Task: estimate the PBE result for Mg3ZnO4 in R-3m.
Answer: cell volume per atom 9.8 A^3/atom

Task: estimate the PET-OMAD-S (machine-learned potential) result for AgCuIn in R3m.
Answer: incompressibility 90 GPa

Q: What does MS2 give for C5SnN8 in #82 (pressurized to 9 GPa)?
A: The calculated energy gap is 1.46 eV.

Task: estimate the MACE-MPA-0 (machine-learned potential) result for Pt2PdNiSi4 in Pm (-1.5% biaxial strain in the (001) plane).
Answer: cell volume per atom 14.1 A^3/atom

Task: estimate the r2SCAN result for GeZrO3 in #221.
Answer: calculated minimum direct energy gap 2.106 eV

Q: What does PET-OMAD-S (machine-learned potential) give for double perovskite strontium magnesium tungstate in #87?
A: The cell volume per atom is 12.3 A^3/atom.

Task: estimate the PBE+D3(BJ) result for ordered WS0.5Se1.5 in #156.
Answer: calculated energy gap 0.81 eV

Task: estimate the r2SCAN result for Cs2AuTlI6 in #123 (pressurized to 2 GPa) (remark: doubtful).
Answer: DOS within ~0.2 eV of EF 0.228 states/eV per atom

Q: What does PBE+D3(BJ) give for NbSnS3Se in #156?
A: The crystal density is 5.007 g/cm^3, the mean NN distance is 2.548 Å, the length of lattice vector a is 3.542 Å, the c-axis lattice parameter is 11.80 Å and the mean bond length between the Nb site and its 6 nearest neighbours is 2.511 Å.

Task: estimate the r2SCAN+rVV10 result for SbAl3N2P2 in #6 (pressurized to 20 GPa).
Answer: DOS within ~0.2 eV of EF 0.124 states/eV per atom

Task: estimate the LDA result for alpha-nickel(II) sulfide (remark: doubtful: it includes the strain energy of another functional's geometry).
Answer: enthalpy of formation -0.46 eV per atom
Experiment gives NiS (P63/mmc) a formation enthalpy of -92.8 kJ/mol (NiAs type, 298 K).

Task: estimate the LDA result for NbSnS4 in #187.
Answer: lowest Γ-point phonon frequency excluding acoustic modes (imaginary reported as negative) 38.39 1/cm

Task: estimate the rVV10 result for Sn4SiC3 in #25 (pressurized to 1.5 GPa).
Answer: cell volume per atom 19.0 A^3/atom

Task: estimate the SevenNet-0 (machine-learned potential) result for lithium hexafluorostannate (Li2SnF6) in #162 ([11-20] axis strained uniaxially by +0.5%).
Answer: elastic strain energy 0.065 meV atom⁻¹ and uniaxial stress (+ tensile, − compressive) 0.368 GPa

Q: What does PBE give for ZrMoN2 in #164 ([0001] axis strained uniaxially by +2%)?
A: The DOS within ~0.2 eV of EF is 0.291 states/eV per atom.

Task: estimate the r2SCAN result for ordered PbS0.5Se0.5 in #166.
Answer: calculated energy gap 0.66 eV
Experimentally, PbS0.5Se0.5 (alloy, Fm-3m) has a band gap of 0.33 eV (300 K).